HISS predicts that CrNi5 (Cmmm) has a magnetic moment of 1.52 μ_B/atom.
TPSS gives Fe2PtPd (P4/mmm, no. 123) (under biaxial strain of +1.6% in the (001) plane) a magnetic moment of 1.71 μ_B/atom.
AM05+SOC gives 1T-vanadium diselenide (+1% axial strain in the [0001] direction) a magnetic moment of 0.21 μ_B/atom.
r2SCAN predicts that V3Al (Pm-3n, no. 223) has a magnetic moment of 0.43 μ_B/atom.
r2SCAN+rVV10 gives CoNiIr4 (P4/mmm) a magnetic moment of 0.24 μ_B/atom.
r2SCAN+rVV10 gives NiPtAl2 (I-4m2, no. 119) (using the NiCuAl2 cell parameters) a magnetic moment of 0.00 μ_B/atom.
r2SCAN+rVV10 predicts that D03 Fe3Ge has a magnetic moment of 1.79 μ_B/atom. Experimentally, it has a saturation moment per atom of 1.323 μB (saturation magnetisation).
HSE06 predicts that D019 Fe3Sn (P63/mmc, no. 194) (sheared by +5.4% between the [11-20] and [0001] axes) has a magnetic moment of 2.18 μ_B/atom. When Fe3Sn (P63/mmc) is measured, the net moment is 1.7 μB/atom (at 2 K, by SQUID magnetometry, on a single crystal).